Calculated properties

| Compound | Space group | System | Method | Remark | Result | experiment |
|---|---|---|---|---|---|---|
| CrV2MoN4 | P3m1 | P3m1 order with 4% unlike pairs | AM05 | doubtful: it includes the strain energy of another functional's geometry | relative energy vs. the P3m1 ordering with 9% heteroatomic pairs -17.78 meV per atom | - |
| YIn4 | P21/m | - | DFT-LDA | doubtful: it includes the strain energy of another functional's geometry | formation enthalpy -0.37 eV atom⁻¹ | - |
| CuAs2O6 | P-1 | - | LC-ωPBE | - | maximum local spin moment 0.698 μ_B | - |
| Sc3Au2Ga | P4/mmm | - | HSE | doubtful: it includes the strain energy of another functional's geometry | formation enthalpy -0.79 eV atom⁻¹ | - |
| nickel tantalate | Cmmm | - | r²SCAN | not the ground state | formation enthalpy -2.67 eV atom⁻¹ | - |
| C4HN5 | P21/c | at 4 GPa | DD-r²SCANH | - | theoretical direct band gap 6.234 eV | - |
| BaVAs2O8 | C2/m | at 15 GPa | GGA-PBEsol | - | density of electronic states g(E) within roughly 0.4 eV on either side of the Fermi level 0.204 states/eV per atom; spin polarisation in the vicinity of the Fermi level 95.20 %; maximum local spin moment 0.932 μ_B | - |
| Ni6CoSi7 | P4/mmm | - | GGA-PBEsol | - | density of electronic states g(E) within roughly 0.4 eV on either side of the Fermi level 0.390 states/eV per atom | - |
| beta-GaSe | P63/mmc | -0.5% uniaxial strain along [0001] | HSE06+D3 | - | volume per atom 25.0 Å³ per atom | unstrained GaSe (P63/mmc): volume = 24.24 Å³/atom (diffraction) |
| dicobalt boride | I4/mcm | at 2.5 GPa | HSE | - | density of electronic states g(E) within roughly 0.2 eV on either side of the Fermi level 0.197 states/eV per atom; spin polarisation in the vicinity of the Fermi level -23.14 %; maximum local spin moment 1.651 μ_B | Co2B (I4/mcm) at ambient pressure: ordered moment = 0.81 μB (single crystal, for Co, magnetometry) |
| Ga2Si2Se7 | C2/m | - | SCAN | doubtful: the gap is so narrow that the bands may be inverted | hole eff. mass (directional harmonic avg.) 0.880 m0 | - |
| Fe2Ir3 | C2/m | spins parallel | r²SCAN | - | density of electronic states g(E) within roughly 0.4 eV on either side of the Fermi level 0.913 states/eV per atom; spin polarisation in the vicinity of the Fermi level -13.65 %; maximum local spin moment 3.073 μ_B | - |